First-principles data

According to PBE0@PBE, alpha-Si3N4 (+1.6% equibiaxial strain in (0001)) has a calculated minimum direct band gap of 6.603 eV. Measurements on unstrained Si3N4 (P31c) find an optical gap of 5.6 eV (powder, diffuse reflectance edge). At the GGA-PBEsol level, Cu3Li (space group I4/mmm, #139) shows an electronic DOS in a window of about ±0.2 eV centered on the Fermi energy of 0.313 states/eV per atom and a Fermi-surface average of v_F of 8.734 10⁵ m/s. According to GGA-PBEsol, MnSr2N2F2 (space group I4/mmm, #139) (at 10 GPa) has a net magnetic moment μ of 0.21 μ_B/atom. At the r2SCAN+SOC level, Sn5Si7 (space group Cm) shows an electronic DOS in a window of about ±0.4 eV centered on the Fermi energy of 0.060 states/eV per atom. According to PET-OMAD-S (machine-learned potential), NbYSi2 (space group Pmc21, #26) has an atomic volume of 17.6 A^3/atom. According to GGA-PBEsol, Sn2Cu5Pd (space group Pm, #6) has a formation energy from the elements of -0.14 eV/atom. According to GGA-PBEsol, PtPdSi2 (space group Pmn21) (+2.25% shear strain between [001] and [100]) has a calculated bandgap energy of 0.00 eV. At the PW91 level, ordered InGa0.5Al0.5S3 (space group R3, #146) (at 4 GPa) shows a calculated bandgap energy of 0.94 eV. At the GFN1-xTB (tight binding) level, AlGa2In3N6 (space group P3m1, #156) shows an atomic volume of 15.0 A^3/atom. At the PBE+U level, Ti2ScRbO6 (space group I-42m, #121) (at 10 GPa) shows a calculated bandgap energy of 2.42 eV. According to PBE+U, NiNa2Ge2O6 (space group Fdd2, #43) has a formation energy from the elements of -1.97 eV/atom. At the rev-vdW-DF2 level, H2O (space group P42nm, #102) (uniaxial strain ε = +3.6% along [001]) shows an atomic volume of 6.2 A^3/atom. Experiment gives unstrained H2O (R-3) a volume of 8.45 Å³/atom (diffraction).